DFT-HSE06 run on RaGeSi5N8 (Cm) finished: average volume per atom = 12.4 Å3/atom
DFT-r2SCAN run on Au3Ir10Ni5 (P4/mmm) finished: average volume per atom = 13.8 Å3/atom
DFT-PBEsol run on L12 Co3Ti finished: average volume per atom = 11.0 Å3/atom [experiment: volume = 11.80 Å³/atom (diffraction)]
DFT-r2SCAN run on K2Nb4WO9 (P4mm) finished: average volume per atom = 12.7 Å3/atom
DFT-r2SCAN run on Th4N5H (P2/m) finished: average volume per atom = 16.4 Å3/atom
r2SCAN+rVV10 run on Mg2Bi2Ba6Te5 (R-3m) finished: average volume per atom = 40.1 Å3/atom
DFT-r2SCAN run on SrBa2TeO6 (R-3) finished: average volume per atom = 15.9 Å3/atom
DFT-r2SCAN run on Pd21Rh3Y8 (P4/mmm) finished: average volume per atom = 17.1 Å3/atom